formula; space group; system; functional; remark; ionisation energy [eV]; measured
CsCNS; Pnma; (100) surface, 7.9 Å film; PBE; -; 5.20; -
tellurite (tellurium(IV) oxide); -; atomically thin sheet, 2 layers thick; PBE+D3(BJ); -; 5.87; -
GaSb (gallium(III) antimonide); -; (101̄0)-oriented slab, thickness ≈ 11 Å, P substituted for the outermost Sb; PBEsol+D3(BJ); -; 4.91; -
Cu2O; Pn-3m; (111) surface, 9.8 Å film; PBEsol; -; 4.89; ionisation energy 5.62 eV (cuprite, simple cubic, (111) face, 300 K, photoemission with 6 eV laser light)
Sb2Te3; R-3m; sheet, 3 layers; HSE06; -; 4.75; -
tetragonal CdIn₂Se₄ (cadmium indium selenide); I4̄2m; (101) face, 5.2 Å slab; PBEsol; -; 6.21; -
ScInN₂; -; (110)-oriented slab, t_film ≈ 9 Å, surface ∥ parent {100}_cubic, outermost Sc → Y; HSEsol; -; 3.74; -
BaCd2Sb2; P-3m1; (10-11) surface, 11.0 Å film; PBEsol; -; 3.79; -
alpha-cristobalite silicon(IV) oxide; -; (100) face, 5.0 Å slab; r2SCAN; -; 8.94; SiO2 (amorphous): ionisation energy 9.4 eV
zinc-blende aluminium antimonide; -; (110) face, 17.6 Å slab; PBEsol; -; 4.87; ionisation energy 5.22 eV (single crystal, (110) face, 2e+17 carriers per cm³, 300 K, p-type, photoemission threshold)
monoclinic Ga₂Al₂GeO₈; C2/m; (001) face, 7.6 Å slab; r2SCAN+D3(BJ); -; 6.98; -
monoclinic PtPdSe₄; P2₁/c; (010) face, 11.8 Å slab; PBE; -; 4.55; -
Cr₂ICl₂Br₃; -; atomically thin sheet; HSE06; -; 7.45; -
SrCdGeTe₄; -; (100)-oriented slab, roughly 13 angstroms thick, using the ordered phase's crystallographic axes, outermost tellurium atoms replaced by selenium; LDA; -; 5.60; -
GaSe (gallium monoselenide); -; atomically thin sheet; LDA; -; 5.84; -
cubic cadmium(II) telluride; F4̄3m; (110) face, 6.9 Å slab; revPBE; -; 5.13; ionisation energy 5.78 eV ((110) face, photothreshold)
Sn3MgO4; Amm2; sheet, 2 layers; vdW-DF; doubtful; 4.18; -
wurtzite zinc monosulfide; P6₃mc; (101̄0) face, 6.6 Å slab; HSE06@PBE; -; 6.80; ZnS (phase not stated): ionisation energy 7.5 eV
hexagonal HfSe₂ (hafnium(IV) selenide); P6₃/mmc; atomically thin sheet, 4 layers thick; PBE+D3(BJ); doubtful: the cell may not be fully relaxed; 5.68; -
diamond-cubic germanium; Fd3̄m; (001) face, H-passivated thin film, t = 21.3 Å; PBE+D3(BJ); -; 4.38; -
trigonal CdHgS₂; P3m1; (112̄0) face, 8.4 Å slab; HSE06@PBE; -; 6.58; -
α-dibismuth triselenide; -; atomically thin sheet, layer count 1; HSE06@PBE; -; 6.27; -
orthorhombic Sc₃Al₂N₅; Immm; (001) face, 22.8 Å slab; PBEsol; -; 3.13; -
CuPt-ordered Ga₂PAs; R3m; (112̄0) face, 3.9 Å slab; r2SCAN; -; 5.61; -